Simulation summary

Task: estimate the PET-OMAD-S+D3(BJ) (machine-learned potential) result for CS2 [Cmce] (remark: doubtful: it relaxed to a cell whose proportions differ from the given one's by over 8%).
Answer: average volume per atom 22.6 Å3/atom

Task: estimate the optB86b-vdW result for CaFeRuGe2 [I-4m2].
Answer: average volume per atom 17.4 Å3/atom

Task: estimate the r2SCAN meta-GGA result for AgNi [Pm-3m].
Answer: average volume per atom 13.8 Å3/atom

Task: estimate the r2SCAN+D3(BJ) result for SnBrI3 [P21].
Answer: average volume per atom 45.2 Å3/atom

Task: estimate the r2SCAN meta-GGA result for TaPt4 [I4/m].
Answer: average volume per atom 15.6 Å3/atom

Task: estimate the HSE06 hybrid DFT result for SrAg2Sn3 [P6/mmm].
Answer: average volume per atom 26.4 Å3/atom

Task: estimate the N12 result for Nb2V4N3 [C2].
Answer: average volume per atom 11.2 Å3/atom

Q: What does r2SCAN meta-GGA give for Cu2InGaO4 [Pmma]?
A: The average volume per atom is 12.3 Å3/atom.

Task: estimate the OFR2 result for Sc3Al [I4/mmm].
Answer: average volume per atom 21.4 Å3/atom

Task: estimate the GGA-PBEsol result for Ce2TeH4 [R-3m].
Answer: average volume per atom 14.7 Å3/atom

Task: estimate the r2SCAN meta-GGA result for FeAl [Imma] (pressurized to 2 GPa).
Answer: average volume per atom 12.5 Å3/atom
When FeAl (Pm-3m) at ambient pressure is measured, the volume is 12.32 Å³/atom (diffraction).

Q: What does HSE06 hybrid DFT give for Al3B2P5 [Imm2]?
A: The average volume per atom is 16.6 Å3/atom.